First-principles data

When Zr substituting for Sn (site 1 of 2) in SnS2 in R-3m (1 in 12) is calculated with r²SCAN+D3(BJ), the lattice constant a is 3.664 angstrom, the mean dopant-site bond length (CN = 6) is 2.583 angstrom and the volume change per atom is 0.168 %.
We ran DFT-r2SCAN on the point defect Cd_Al in AlTi3B4 in Pmmm (1 in 4) and found that its electronic density of states near the Fermi level (within about 0.4 eV) is 0.349 states/eV per atom.
We ran DFT-HSE06 on a (11-20) thin film of InZr2N (about 10 Å thick (on the ordered crystal's own axes)) and found that its electron work function is 3.3 eV.
When AlZnNO in Pca21 is calculated with DFT-PBEsol, the E_form is -1.6 eV/atom.
We ran PET-OMat-S (machine-learned potential) on Zn2RuSi in P63/mmc and found that its bulk modulus B0 is 132 GPa.
When Cu5Ni(1 0 0) in C2/m (11.3 Å film) is calculated with DFT-PBEsol, the electronic density of states near the Fermi level (within about 0.2 eV) is 0.458 states/eV per atom.
We ran DFT-r2SCAN on Al2Co3Si(1 1 0) in P4/mmm (5.9 Å film) and found that its specific surface energy is 2.1 J m-2.
We ran LC-ωPBE on Al4Ga2P3Sb3 in P-4m2 (remark: doubtful: the k-mesh, or the interpolation on it, may be too coarse) and found that its calculated maximum gap around the Fermi energy is 5.645 eV and its calculated electronic gap between occupied and empty levels is 5.645 eV.
When ZnAgHf(11-20) in P-6m2 (6.8 Å film) is calculated with DFT-PBEsol, the electronic density of states near the Fermi level (within about 0.2 eV) is 1.002 states/eV per atom.
We ran r²SCAN+SOC on As substituting for Si (next to 8 Mo and 2 P) in Mo10Si5P in I422 (1 in 15) (remark: doubtful: it includes the strain energy of another functional's geometry) and found that its substitutional energy is 1.6 eV.
We ran DFT-r2SCAN on AgSrTeF(1 0 0) in P4/nmm (10.7 Å film) and found that its calculated direct band gap is 1.081 eV.
When a (110) thin film of Bi3SbS6 (about 8 Å thick (on the ordered crystal's own axes)) is calculated with DFT-PBEsol, the electron affinity (EA) is 4.4 eV.
We ran SG4 on the (001) surface of La2NiAgZn in P21/m (6.9 Å film) (remark: doubtful: it includes the strain energy of another functional's geometry) and found that its specific surface energy is 0.9 J m-2.
We ran DFT-r2SCAN on Cr5WOs2S8 in P1 and found that its density is 7.872 g/cc, its ⟨dNN⟩ is 2.271 angstrom, its lattice constant a is 6.119 angstrom, its length of lattice vector b is 6.145 angstrom, its c-axis lattice parameter is 6.215 angstrom and its W–neighbour distance averaged over the 5 closest atoms is 2.447 angstrom.
When LaCmCl6 in P-6 is calculated with DFT-PBEsol (remark: doubtful), the CBM effective mass is 7.31 m_e.
When a neutral Mg-on-Ba antisite in Ba2MgGa4Al3 in P-4m2 (30-atom cell, from the pure elements) is calculated with DFT-HSE06 (remark: doubtful: it includes the strain energy of another functional's geometry), the ΔEf is 2.5 eV.
We ran PBEsol+DMFT on a two-dimensional structure of Al2Ni2Se5 in P-3m1 (2 layers) (remark: not the ground state) and found that its maximum PM-phase persistent d-shell moment is 0.299 μB, its maximum equal-time d-shell moment is 1.085 μB and its quasiparticle mass renormalization is 1.614.
We ran DFT-HSE06 on the point defect Cu_Mn in MnLiCsTe2 in I-4m2 (1 in 5) (remark: not the ground state) and found that its calculated maximum gap around the Fermi energy is 2.128 eV, its calculated electronic gap between occupied and empty levels is 0.000 eV, its total magnetization of the cell is 19 μB and its largest local magnetic moment (spin contribution) is 4.457 μB.
When ScSbO4 in P21/c is calculated with MACE-MPA-0 (machine-learned potential), the lowest zone-centre optic mode frequency (negative when imaginary) is 120.4 1/cm.
We ran HISS+SOC on PbSrSe2(1 1 0) in P4/mmm (9.2 Å film) and found that its electron affinity (EA) is 3.9 eV.
We ran DFT-PBEsol on Al3RhLa3Ge2 in P-62m and found that its c33 is 163.3 GPa, its c44 is 76.20 GPa, its ν_VRH is 0.253, its vL (polycrystal) is 4.852 km s⁻¹, its transverse wave speed cT in a polycrystalline solid is 2.792 km s⁻¹ and its Debye characteristic temperature from elastic data is 330.7 K.
We ran DFT-r2SCAN on HfPbO3 in Ima2 and found that its mean atomic volume is 15 Å^3/atom. When HfPbO3 (Pbam) is measured, the volume is 14.10 Å³/atom (100 K, diffraction).
When the (111) surface of CdO in Pm-3n (5.4 Å film) is calculated with N12, the specific surface energy is 0.6 J m-2. Experiment gives CdO (Fm-3m) a mean surface energy of 0.5 J/m² (rough surface enthalpy from heat of dissolution of powder, heat of solution calorimetry).
When PdAu2Ag5 in Pbam is calculated with DFT (LDA) (remark: doubtful: it includes the strain energy of another functional's geometry), the E_form is 0.0 eV/atom.
We ran GAM on the (001) surface of ScZrGe in P4/nmm (22.5 Å film) and found that its calculated energy gap is 0.0 eV.
When MoSeTe in P-3m1 is calculated with TASK, the calculated maximum gap around the Fermi energy is 0.404 eV and the calculated electronic gap between occupied and empty levels is 0.404 eV.
When the point defect Ga_Ge (next to 3 Si and 1 Sn) in SnGe2Si5 in Pm (1 in 8) is calculated with DFT-PBEsol, the substitutional energy is 0.4 eV.
We ran DFT-PBEsol on Zn3Mg2S5(1 0 0) in Imm2 (3.9 Å film) and found that its electron affinity (EA) is 3.2 eV.
We ran DFT-PBEsol on MoTaAs2(10-10) in P-3m1 (11.5 Å film) and found that its electronic density of states near the Fermi level (within about 0.2 eV) is 0.547 states/eV per atom.
We ran DFT-r2SCAN on AuCuAg4N2Te8 in P-4 and found that its electronic density of states near the Fermi level (within about 0.4 eV) is 0.472 states/eV per atom.
When IrNa2O4(0 0 1) in C2/m (10.4 Å film) is calculated with DFT-r2SCAN, the electronic density of states near the Fermi level (within about 0.2 eV) is 0.513 states/eV per atom, the spin polarisation in the vicinity of the Fermi level is 99.83 % and the largest local magnetic moment (spin contribution) is 0.503 μB.
When AuZr4As in P4/mcc is calculated with DFT-HSE06, the calculated energy gap is 0.0 eV.